Calculated properties

compound & symmetry & case & experiment & functional & remark & result \\
\hline
CaF2-type CoSi$_{2}$ & - & at 4 GPa & CoSi2 (Fm-3m) at ambient pressure: plasma energy = 5.8 eV (optical) & r²SCAN & - & density of states N(E) averaged over approximately E$_{F}$ ± 0.2 eV 0.315 states/eV per atom; average electron speed at the Fermi level 7.962 10⁵ m/s; intraband plasma frequency ω$_{p}$ (isotropic average) 6.632 eV; direction-averaged ρλ 9.223 10⁻¹⁶ Ω m² \\
Hg$_{2}$Ge & Fm$\bar{3}$m & - & - & MS2 & - & density of states N(E) averaged over approximately E$_{F}$ ± 0.2 eV 0.354 states/eV per atom; average electron speed at the Fermi level 9.785 10⁵ m/s \\
IrNb$_{3}$ & Pm$\bar{3}$n & - & - & r²SCAN & - & density of states N(E) averaged over approximately E$_{F}$ ± 0.2 eV 0.556 states/eV per atom \\
half-Heusler NiTiSb & - & - & - & PBEsol & - & density of states N(E) averaged over approximately E$_{F}$ ± 0.2 eV 1.203 states/eV per atom; average electron speed at the Fermi level 2.328 10⁵ m/s; modulus of rigidity (Hill average) 63.80 GPa; E$_{VRH}$ 166.1 GPa; elastic tensor component C$_{11}$ 226.6 GPa; elastic tensor component C$_{12}$ 96.29 GPa \\
NbV$_{3}$N$_{4}$ & Pm$\bar{3}$m & - & - & r²SCAN & - & density of states N(E) averaged over approximately E$_{F}$ ± 0.2 eV 0.827 states/eV per atom \\
InTi$_{2}$C & P6$_{3}$/mmc & +1% biaxial strain in the (0001) plane & - & r²SCAN & - & density of states N(E) averaged over approximately E$_{F}$ ± 0.2 eV 0.294 states/eV per atom; strain energy per atom 3.227 meV/atom; average in-plane stress (σ$_{xx}$ + σ$_{yy}$)/2 (tensile > 0) 3.378 GPa \\
TiP-type ZrAs & P63/mmc & +2% biaxial strain in the (0001) plane, other dimensions held & - & LDA & - & density of states N(E) averaged over approximately E$_{F}$ ± 0.2 eV 0.337 states/eV per atom \\
TiPd & P4/mmm & on the lattice of PdCd & - & AM05 & - & density of states N(E) averaged over approximately E$_{F}$ ± 0.2 eV 1.523 states/eV per atom; average electron speed at the Fermi level 3.259 10⁵ m/s \\
B2 RuHf & Pm$\bar{3}$m & - & - & r²SCAN & - & density of states N(E) averaged over approximately E$_{F}$ ± 0.2 eV 0.185 states/eV per atom; average electron speed at the Fermi level 7.795 10⁵ m/s \\
GaAu & P2$_{1}$3 & on the lattice of PdGa & - & LDA & doubtful & density of states N(E) averaged over approximately E$_{F}$ ± 0.2 eV 0.255 states/eV per atom \\
white tin (Sn) & - & - & - & PBEsol+SOC & - & density of states N(E) averaged over approximately E$_{F}$ ± 0.2 eV 0.480 states/eV per atom; average electron speed at the Fermi level 12.35 10⁵ m/s \\
A15 Nb$_{3}$Sb & - & - & - & LAK & doubtful & density of states N(E) averaged over approximately E$_{F}$ ± 0.2 eV 0.408 states/eV per atom \\
TiZrHfN$_{3}$ & I4mm & - & - & RPBE & - & density of states N(E) averaged over approximately E$_{F}$ ± 0.2 eV 0.345 states/eV per atom \\
Al$_{2}$CuRh & P4/mmm & - & - & r²SCAN & - & density of states N(E) averaged over approximately E$_{F}$ ± 0.2 eV 0.279 states/eV per atom; average electron speed at the Fermi level 7.431 10⁵ m/s; intraband plasma frequency ω$_{p}$ (isotropic average) 6.115 eV; in-plane Drude plasma frequency 5.527 eV; c-axis Drude plasma frequency 7.147 eV; direction-averaged ρλ 11.58 10⁻¹⁶ Ω m² \\
SnGe & Pmma & - & - & r2SCAN+SOC & doubtful & density of states N(E) averaged over approximately E$_{F}$ ± 0.2 eV 0.061 states/eV per atom \\
TiTaMo2 & P4mm & - & - & LDA (VWN) & - & density of states N(E) averaged over approximately E$_{F}$ ± 0.2 eV 1.001 states/eV per atom; average electron speed at the Fermi level 4.578 10⁵ m/s \\
fcc Al & - & at 5 GPa & Al (Fm-3m) at ambient pressure: shear modulus = 25 GPa, Young's modulus = 70 GPa (bulk), C12 = 60.41 GPa (single crystal, 298 K); Al (fcc, Fm-3m) at ambient pressure: C11 = 107.3 GPa (single crystal, 298 K) & PBE & - & density of states N(E) averaged over approximately E$_{F}$ ± 0.2 eV 0.372 states/eV per atom; average electron speed at the Fermi level 14.80 10⁵ m/s; modulus of rigidity (Hill average) 42.44 GPa; E$_{VRH}$ 111.6 GPa; elastic tensor component C$_{11}$ 147.9 GPa; elastic tensor component C$_{12}$ 77.06 GPa \\
VTa$_{2}$NbC$_{4}$ & P4/mmm & - & - & PBE & - & density of states N(E) averaged over approximately E$_{F}$ ± 0.2 eV 0.460 states/eV per atom \\
ZnSe & Fm$\bar{3}$m & - & - & r2SCAN+rVV10 & doubtful & density of states N(E) averaged over approximately E$_{F}$ ± 0.2 eV 0.182 states/eV per atom \\
PtGa$_{3}$ & Pm$\bar{3}$n & on the lattice of Ti3Pt & - & LDA & - & density of states N(E) averaged over approximately E$_{F}$ ± 0.2 eV 0.379 states/eV per atom \\
InGaNAs & R3m & - & - & r²SCAN & - & density of states N(E) averaged over approximately E$_{F}$ ± 0.2 eV 0.225 states/eV per atom \\
Ta & Im-3m & -0.5% biaxial strain in the (001) plane & unstrained Ta (Im-3m): plasma energy = 6.2 eV & PBEsol & - & density of states N(E) averaged over approximately E$_{F}$ ± 0.2 eV 1.296 states/eV per atom; average electron speed at the Fermi level 6.164 10⁵ m/s; intraband plasma frequency ω$_{p}$ (isotropic average) 9.152 eV; in-plane Drude plasma frequency 9.199 eV; c-axis Drude plasma frequency 9.056 eV; direction-averaged ρλ 4.109 10⁻¹⁶ Ω m² \\
fcc Ir & Fm-3m & +1.5% biaxial strain in the (001) plane & Ir (Fm-3m): product of resistivity and mean free path = 3.8 10⁻¹⁶ Ω m² (film, 295 K, by Fuchs' model, Fuchs-Sondheimer fit of resistivity against thickness) & r²SCAN & - & density of states N(E) averaged over approximately E$_{F}$ ± 0.2 eV 0.906 states/eV per atom; average electron speed at the Fermi level 7.933 10⁵ m/s; intraband plasma frequency ω$_{p}$ (isotropic average) 10.59 eV; in-plane Drude plasma frequency 10.66 eV; c-axis Drude plasma frequency 10.46 eV; direction-averaged ρλ 3.785 10⁻¹⁶ Ω m² \\
TaW2 & P-3m1 & - & - & LDA & - & density of states N(E) averaged over approximately E$_{F}$ ± 0.2 eV 0.423 states/eV per atom; average electron speed at the Fermi level 7.928 10⁵ m/s \\